cubic Fe5 Li1 O8 (space group P4332, no. 212); r2SCAN+U; mass density 4.74 g/cm3; signed distance to the hull of all other phases (positive above) -16 meV per atom; vs experiment: density 4.752 g/cm³ (inverse spinel)
tetragonal Fe2 S4 Sr1 (space group I422, no. 97); DFT (r2SCAN); volume 22.9 Å³/atom
hexagonal As1 Ba1 F1 Mg1 (space group P63mc, no. 186); AFQMC on cohesion (against r2SCAN+rVV10); AFQMC correction to E_coh -0.25 eV atom⁻¹
cubic As6 Ca4 O19 (space group I23, no. 197); DFT (r2SCAN); rigidity modulus 69 GPa; Young's modulus 177 GPa
hexagonal Ca1 Mg1 Mo2 N4 (space group P63/mmc, no. 194); DFT (r2SCAN); rigidity modulus 175 GPa; Young's modulus 426 GPa
monoclinic F7 Fe1 Ge1 (space group P21/c, no. 14); r2SCAN+U+rVV10; volume 12.7 Å³/atom
Fe6Al2C (space group Fm-3m); DFT (r2SCAN); magnetization M 0.00 μB per atom
AlSi2Bi (space group Pmm2); r2SCAN+rVV10; volume 21.9 Å³/atom
orthorhombic O7 Sb2 Sn1 (space group C2221, no. 20); r2SCAN+rVV10; mass density 6.72 g/cm3; cohesive energy of the solid 4.47 eV atom⁻¹
orthorhombic Al1 La1 S5 Si1 (space group Pna21, no. 33); r2SCAN+rVV10; mass density 3.44 g/cm3; signed distance to the hull of all other phases (positive above) 32 meV per atom; cohesive energy of the solid 5.00 eV atom⁻¹
monoclinic Mo2 O7 Si1 (space group C2, no. 5); r2SCAN+rVV10; maximum local magnetic moment 0.40 μB; magnetisation μ_0M 0.00 T; E(lowest non-FM order) − E(FM) -24 meV per magnetic atom
triclinic Mg3 Mo1 N4 (space group P1, no. 1); DFT (r2SCAN); volume 10.2 Å³/atom
tetragonal F2 Se1 Zr1 (space group I4/mmm, no. 139); r2SCAN+rVV10; formation energy -3.00 eV atom⁻¹
tetragonal Ba2 Lu1 O5 (space group P4/mmm, no. 123); DFT (r2SCAN); mass density 5.84 g/cm3; signed distance to the hull of all other phases (positive above) 310 meV per atom; cohesive energy of the solid 5.25 eV atom⁻¹; DOS at E_F 0.20 per eV per atom
rhombohedral Mn1 Re3 Ti2 W10 (space group R-3m, no. 166); DFT (r2SCAN); magnetization M 0.12 μB per atom
trigonal Se2 Sn1 Zn1 (space group P3m1, no. 156); r2SCAN+rVV10; volume 24.9 Å³/atom
monoclinic O2 W1 (space group C2/c, no. 15); r2SCAN+U; formation energy -1.82 eV atom⁻¹; vs experiment: O2 W1 (P21/c): formation enthalpy -589.9 kJ/mol, or -2.038 eV/atom
hexagonal O2 Ti1 V1 (space group P-6, no. 174); hybrid DFT (HSE06); formation energy -2.35 eV atom⁻¹
monoclinic Al1 As3 V2 (space group P21, no. 4); r2SCAN+rVV10; volume 18.5 Å³/atom
cubic H6 Li1 Mn1 Ta1 (space group F-43m, no. 216); DFT (r2SCAN); maximum local magnetic moment 0.37 μB; magnetisation μ_0M 0.20 T; magnitude of the spin polarization at the Fermi level 98 %; E(lowest non-FM order) − E(FM) 17 meV per magnetic atom
rhombohedral Cr1 In3 O6 (space group R-3, no. 148); r2SCAN+U; calculated minimum direct band gap 1.84 eV
monoclinic Mo1 Se4 Tl2 (space group P21/c, no. 14); DFT (r2SCAN); formation energy -0.49 eV atom⁻¹
rhombohedral Ge3 Pt1 (space group R-3m, no. 166); DFT (r2SCAN); formation energy -0.21 eV atom⁻¹
Ni2Bi3 (space group R-3c); DFT (r2SCAN); magnetization M 0.00 μB per atom
TlFeO(CO3) (space group P21/c); r2SCAN+U; formation energy -1.45 eV atom⁻¹
orthorhombic Cr1 Mo1 N4 Y1 (space group Imm2, no. 44); DFT (r2SCAN); formation energy -0.93 eV atom⁻¹
monoclinic Ga2 Pd1 Te5 Zn1 (space group P21, no. 4); r2SCAN+rVV10; calculated minimum direct band gap 1.17 eV
monoclinic In1 O6 Rh1 V1 (space group Pm, no. 6); DFT (r2SCAN); formation energy -1.79 eV atom⁻¹
tetragonal I2 O1 V2 (space group I4/mmm, no. 139); hybrid DFT (HSE06); calculated minimum direct band gap 2.57 eV
orthorhombic Be3 P4 Sb2 (space group P2221, no. 17); r2SCAN+rVV10; magnetization M 0.00 μB per atom
monoclinic Cu3 O4 (space group P21/c, no. 14); DFT (r2SCAN); calculated energy gap 0.00 eV
tetragonal H1 Mn1 Ti1 (space group P4/nmm, no. 129), (001) face; DFT (r2SCAN); work function 3.93 eV